Simulation summary

MACE-MPA-0 (machine-learned potential) gives Bi6In2N [Fm-3m, no. 225] (remark: without LO-TO splitting) a top optical phonon of 99 cm⁻¹.
EAM (force field) predicts that Ta8Mo [I4/mmm] (remark: without LO-TO splitting) has a top optical phonon of 181 cm⁻¹.
PET-MAD-S 1.6+D3(BJ) (machine-learned potential) gives In4Ga2Se5S [P3m1, no. 156] (remark: without LO-TO splitting) a top optical phonon of 289 cm⁻¹.
rVV10 gives C14H4S12 [P-1] (at 4 GPa) (remark: without LO-TO splitting) a top optical phonon of 3106 cm⁻¹.
HSE06+D3(BJ) predicts that CS14 [R-3m, no. 166] (at a pressure of 6 GPa) (remark: without LO-TO splitting) has a top optical phonon of 1566 cm⁻¹.
GGA-PBEsol predicts that Rb2SiF6 (rubidium hexafluorosilicate) [Fm-3m, no. 225] (in the Cs2SiF6 lattice) (remark: without LO-TO splitting) has a top optical phonon of 707 cm⁻¹. Experiment gives unstrained Rb2SiF6 (Fm-3m) a highest zone-centre phonon of 732 cm⁻¹ (powder, infrared absorption in Nujol mull).
GGA-PBEsol gives W4V3 [R-3m, no. 166] (remark: without LO-TO splitting) a top optical phonon of 288 cm⁻¹.
DFT-LDA predicts that Cr3Co [Pm-3n, no. 223] (remark: doubtful; without LO-TO splitting) has a top optical phonon of 301 cm⁻¹.